Crystal & Space group & Functional & Compression modulus [GPa] & experimental value \\
\hline
NiRuGa₂ & P4/mmm & r2SCAN & 203 & - \\
Ti₁₂SiN₁₆ & I4̄3m & r2SCAN & 261 & - \\
LaPt₄Hg & P6₃mc & r2SCAN & 160 & - \\
La₂Y₅Hf₆N₁₅ & Cm & r2SCAN & 188 & - \\
GaAl₂Sb₃ & Cc & r2SCAN+rVV10 & 57 & - \\
defect chalcopyrite MnGa₂Se₄ & - & r2SCAN+rVV10 & 42 & bulk modulus = 44 GPa (low-pressure tetragonal phase, high-pressure X-ray diffraction) \\
Pt₅Au₃Al & C2/m & r2SCAN & 206 & - \\
Zr₂Nb₃AlGeSi₂ & P4₁ & r2SCAN & 165 & - \\
Rb₃BaSrTaO₆ & C2 & r2SCAN & 68 & - \\
SrCaTe₂ & R3̄m & r2SCAN+rVV10 & 39 & - \\
CeHfN₂ & R3̄m & r2SCAN & 197 & - \\
CoPd2Pt2 & P2/m & r2SCAN & 210 & - \\